With HSE06@PBE, we obtain for ordered Ga0.625In0.375N (P3m1, no. 156) a theoretical bandgap of 1.46 eV.
With PET-OMat-S (machine-learned potential), we obtain for ScTaO4 (I41md) (remark: without LO-TO splitting) a top zone-centre optical mode of 812 cm^-1.
With PBE, we obtain for rock-salt NZr (Fm-3m, no. 225) (+2% uniaxial strain along [001]) a total density of states (TDOS) at EF of 0.348 states/eV per atom, an average Fermi velocity of 9.785 10⁵ m/s, a strain-induced change in total energy of 6.698 meV per atom and a uniaxial stress (tension positive) of 8.708 GPa.
With MACE-MPA-0 (machine-learned potential), we obtain for Ir3NiSi4 (R3, no. 146) a lowest optical-branch frequency at the BZ center (negative for an imaginary mode) of 88.42 cm^-1.
Calculations on rutile O2Ti with MACE-MPA-0 (machine-learned potential) yield a V/N of 10.7 Å^3/atom. In the lab, it shows a volume of 10.41 Å³/atom (diffraction).
With PBE, we obtain for Te (C2/m, no. 12) (remark: doubtful: the k-mesh, or the interpolation on it, may be too coarse) an electronic density of states near the Fermi level (within about 0.2 eV) of 0.438 states/eV per atom and an average Fermi velocity of 7.267 10⁵ m/s.
With r2SCAN, we obtain for Ge5Pb (I-4m2, no. 119) a ρ_calc of 6.160 g/cm^3, a mean NN distance of 2.523 Å, a lattice constant a of 4.150 Å, a unit-cell parameter c of 17.86 Å and a mean distance d_avg of the 4 nearest atoms from the Pb site of 2.678 Å.
Calculations on AlLaNi (P-62m, no. 189) (on the lattice of LaNiZn) with PBE yield a mean NN distance of 2.763 Å and a mean distance d_avg of the 12 nearest atoms from the Al site of 3.030 Å.
Calculations on CaPb9Co2 (P6/mmm) (on the lattice of CaMg9Co2) with PBE yield a theoretical bandgap of 0.00 eV.
With PBE, we obtain for MgLa2WO6 (R-3) (+1.2% biaxial strain in the (11-20) plane) a V/N of 12.9 Å^3/atom.
With PET-OMat-S (machine-learned potential), we obtain for AgLa2Zn (P4/mmm, no. 123) a shear modulus (VRH average) of 21.23 GPa, a Young's modulus (Voigt–Reuss–Hill average) of 55.09 GPa, a second-order elastic constant C11 of 71.89 GPa, a second-order elastic constant C12 of 38.55 GPa, a second-order elastic constant C13 of 34.63 GPa and a second-order elastic constant C33 of 54.04 GPa.
With PET-MAD-S 1.6 (machine-learned potential), we obtain for C10GeSi8Sn (R3m, no. 160) a lowest optical-branch frequency at the BZ center (negative for an imaginary mode) of 62.80 cm^-1.
Calculations on PbCo2ZrO6 (P4/mmm) with PBEsol yield an electronic density of states near the Fermi level (within about 0.2 eV) of 0.478 states/eV per atom.
Calculations on Sn4C3Ge (Pmm2) with LDA (remark: without LO-TO splitting) yield a top zone-centre optical mode of 800 cm^-1.
With PBEsol, we obtain for AuCoNi2Si4 (Pm, no. 6) (-3% biaxial strain in the (001) plane) an electronic density of states near the Fermi level (within about 0.2 eV) of 0.332 states/eV per atom and an average in-plane normal stress (+ tensile, − compressive) of -9.161 GPa.
Calculations on Gd5Ni9As4P3 (P-6) with PBE+U yield a magnetization M of 1.68 μ_B/atom.
Calculations on Cd2P2Sr (P-3m1, no. 164) (at 6 GPa) with PBEsol yield a hole conductivity effective mass (directional harmonic mean) of 0.178 m_e.
Calculations on B2 CuZr with PBEsol yield an average Fermi velocity of 2.975 10⁵ m/s.
With WC, we obtain for fcc HPd (+1.6% biaxial strain in the (001) plane) a V/N of 8.6 Å^3/atom. Experiment gives unstrained HPd (Fm-3m) a volume of 8.52 Å³/atom (diffraction).
With LAK, we obtain for PtPdNi2Si4 (Pm) a theoretical bandgap of 0.00 eV.
With TPSS, we obtain for a sheet of As2Se3 an E_vac − E_CBM of 4.32 eV.
With PBE, we obtain for K (Im-3m, no. 229) (at 2 GPa) a V/N of 54.1 Å^3/atom. In the lab, K (Im-3m) at ambient pressure shows a volume of 71.77 Å³/atom (66 K, diffraction).
Calculations on Ti3MoSi2C6 (C2) (+2% biaxial strain in the (001) plane, other dimensions held) with LDA yield an electronic density of states near the Fermi level (within about 0.4 eV) of 0.479 states/eV per atom.
With GW (G0W0@PBE), we obtain for Bi2Te3 (R-3m) a theoretical Eg (direct) of 0.479 eV. When Bi2Te3 (R-3m) is measured, the smallest direct gap is 0.18 eV.